hexagonal WTa2N3 in No. 187; PBE (remark: doubtful: it includes the strain energy of another functional's geometry); formation energy per atom -0.76 eV per atom
tetragonal TiTaNbC3 in No. 107, +0.5% [110] uniaxial strain; r²SCAN; calculated band gap E_g 0.00 eV
Sr2ZrSnO6 in P4/m; MACE-MPA-0 (machine-learned potential); softest optical mode frequency at q = 0 (negative if unstable) 37.61 cm⁻¹
tetragonal Fe3Co2Ni in No. 123; WC; total magnetic moment per atom 2.10 Bohr magnetons per atom
rhombohedral GeSi3 in No. 160, +3% (0001) biaxial strain; Tersoff (force field); E_strain 22.93 meV atom⁻¹; direction-averaged in-plane stress σ_ip (positive for tension) 5.684 GPa
rhombohedral Sb2FeGaO6 in No. 146, -4.5% (0001) biaxial strain; SevenNet-0 (machine-learned potential); volume per atom 12.0 Å^3/atom
L10 PdFe, ↑↓↑↓ spin stacking of (110) planes; PBE (remark: doubtful: it includes the strain energy of another functional's geometry); energy difference E − E(FM start) 302.1 meV per Fe atom
orthorhombic ScTaH2 in No. 47, +0.75% (001) biaxial strain; PBEsol; unit-cell parameter a 3.043 Å; b-axis lattice constant 3.047 Å; c lattice constant 4.857 Å; ρ 8.405 g/cm^3; mean nearest-neighbor separation 1.926 Å; smallest first-neighbour distance of tantalum 1.904 Å
Hf3SSe5 in P3m1, at 1 GPa; PBE+D3(BJ); volume per atom 23.1 Å^3/atom
rhombohedral CaMgPCl in No. 160; MACE-MPA-0+D3(BJ) (machine-learned potential) (remark: without LO-TO splitting); highest-frequency Γ mode without LO–TO splitting 331 cm⁻¹
monoclinic PtNi3Al4 in No. 6, +1% [010] uniaxial strain; PBE; density of states N(E) averaged over approximately E_F ± 0.2 eV 0.366 states/eV per atom; E_strain 0.883 meV atom⁻¹; longitudinal stress in uniaxial tension (+) or compression (−) 2.086 GPa
trigonal mercury(II) oxide in No. 154; HSE06@PBE; calculated band gap E_g 2.15 eV; vs experiment: HgO (Pnma): band gap = 1.9 eV (powder)